Simulation summary

ordered FeSi0.25Ge0.75 [Cm], no spin by DFT-PBEsol => calculated band gap Eg 0.0 eV
RhAlCu2 [Pmm2], -3% biaxial strain in the (001) plane by LAK => calculated band gap Eg 0.0 eV
SiO2 [P21/c] by DFT-HSE06 => calculated band gap Eg 7.6 eV; vs observed: SiO2 (quartz, P3121): band gap 9.0 eV (approximate)
BaPbHgO2Cl2 [Cm], on the lattice of BaPbHgO2Br2 by DFT-r2SCAN => calculated band gap Eg 3.2 eV
1T-SnSe2 by rSCAN => calculated band gap Eg 0.9 eV; vs observed: band gap 1.02 eV
CS2 [Pbcn], at 2 GPa by optB88-vdW => calculated band gap Eg 2.0 eV
AsF3 [Fm-3m] by GW (G0W0@PBE) => calculated band gap Eg 3.2 eV
PtZn2Al [P63/mmc] by LAK => calculated band gap Eg 0.0 eV
WTi2Al3 [Amm2], +2.4% uniaxial strain along [001] by DFT-HSE06 => calculated band gap Eg 0.0 eV
anti-CdCl2-type Y2C, +1.5% biaxial strain in the (10-10) plane by BEEF-vdW => calculated band gap Eg 0.0 eV; vs observed: unstrained Y2C (R-3m): band gap 0 eV (metallic, no gap)
Hf3TiSe8 [R-3m], at 4.5 GPa by rev-vdW-DF2 => calculated band gap Eg 0.0 eV
SrPbZn2O2S2 [P3m1], +2.4% uniaxial strain along [11-20] by DD-r2SCANH => calculated band gap Eg 3.7 eV
Pt3HgIn2 [P4/mmm] by DFT-HSE06 => calculated band gap Eg 0.0 eV
YPd5Al4 [P4/mmm], +1.5% uniaxial strain along [100], other dimensions held by DFT-HSE06 => calculated band gap Eg 0.0 eV
Nb3W4Mo [P4/mmm], -3% uniaxial strain along [110] by SCAN+rVV10 => calculated band gap Eg 0.0 eV
LiAg2TaSe4 [P222] by DFT-r2SCAN => calculated band gap Eg 1.6 eV
Fr2KScCl6 [Fm-3m], on the lattice of Fr2KAlCl6 by DFT-HSE06 => calculated band gap Eg 5.8 eV
Y2CoIr2Ni [C2/m] by DFT-HSE06 => calculated band gap Eg 0.0 eV
gamma-CuBr by PBE0 => calculated band gap Eg 2.1 eV; vs observed: band gap 2.94 eV (298 K)
CsRb3P2Br10 [Pmm2] by DD-PBE0 => calculated band gap Eg 4.2 eV
TiNb2WCo2 [I4mm], +3% biaxial strain in the (001) plane, other dimensions held by DFT-HSE06 => calculated band gap Eg 0.0 eV
1T-TiSe2, +1.5% uniaxial strain along [11-20] by LDA+SOC => calculated band gap Eg 0.0 eV; vs observed: unstrained TiSe2 (1T, normal state (1x1x1), P-3m1): band gap 0.08 eV (300 K, ARPES)
Pt6Pd5Si [Cmmm] by DFT-HSE06 => calculated band gap Eg 0.0 eV
YSc4GaN6 [P2/m], +4.5% uniaxial strain along [100], other dimensions held by DFT-PBEsol => calculated band gap Eg 0.2 eV
BaPdAgGa [R3m] by DFT-r2SCAN => calculated band gap Eg 0.0 eV
HfS2 [P-3m1], on the lattice of HfSe2 by r2SCAN+D3(BJ) => calculated band gap Eg 1.7 eV; vs observed: unstrained HfS2 (P-3m1): band gap 1.7 eV
ordered Sn0.5Ge2Si0.5N4 [Pm], +5.4% shear strain between [100] and [010] by DFT-PBEsol => calculated band gap Eg 1.9 eV
CClP [I4mm] by HSE06+D3 => calculated band gap Eg 4.4 eV
BaSi2 [P4332] by vdW-DF3-opt2 => calculated band gap Eg 0.0 eV; vs observed: BaSi2 (Pnma): band gap 1.3 eV
Lu3Si [Pm-3m] by DFT-r2SCAN => calculated band gap Eg 0.0 eV
MnAu2Ag6 [P-1], +1% uniaxial strain along [100] by PBEsol+DMFT => calculated band gap Eg 0.0 eV
Ca2NbN3 [C2/c], -3% biaxial strain in the (010) plane by B1WC => calculated band gap Eg 3.2 eV